Calculated properties

With PBE, we obtain for a (100) film of Fe4Co (roughly 11 Å in thickness, a {211} face of the cubic parent, outermost iron substituted with manganese) an E_vac − E_F of 4.1 eV. With r2SCAN, we obtain for the CoNi2Si6 (100) surface [No. 139] (7.6 Å thick film) an E_vac − E_F of 5.0 eV. With PBE, we obtain for the FeNiB2 (010) surface [No. 11] (9.0 Å thick film) (remark: doubtful) an E_vac − E_F of 5.0 eV. With BLYP, we obtain for the LuIn3 (111) surface [No. 221] (5.2 Å thick film) an E_vac − E_F of 3.0 eV. Calculations on the Co3Fe (111) surface [No. 221] (4.0 Å thick film) with LDA yield an E_vac − E_F of 3.9 eV. With PBE, we obtain for the rocksalt lutetium monosulfide (001) surface [No. 225] (21.2 Å thick film) an E_vac − E_F of 2.4 eV. With PBE, we obtain for the (111) surface of Au [Fm-3m] (16.8 Å film) an E_vac − E_F of 5.1 eV. When the (111) surface of Au (Fm-3m) is measured, the work function is 5.3 eV (single crystal, (111) face). Calculations on the (110) surface of Fe3CoB2 [Fmm2] (7.2 Å film) with PBE yield an E_vac − E_F of 4.3 eV. With LDA, we obtain for a (0001) film of elemental silver (thickness ≈ 7 Å, In substituted for the outermost Ag) an E_vac − E_F of 4.0 eV. Calculations on a (11-20) film of BeZrB (~8 Å thick, indexed on the ordered crystal's axes) with LDA yield an E_vac − E_F of 4.0 eV. With r2SCAN, we obtain for the PdPtSn8 (100) surface [No. 21] (12.9 Å thick film) an E_vac − E_F of 4.3 eV. Calculations on the (111) surface of Pd [Fm-3m] (6.7 Å film) with RPBE yield an E_vac − E_F of 4.9 eV. As measured, it has a work function of 5.68 eV (single crystal, (111) face, photoelectron threshold yield in ultrahigh vacuum).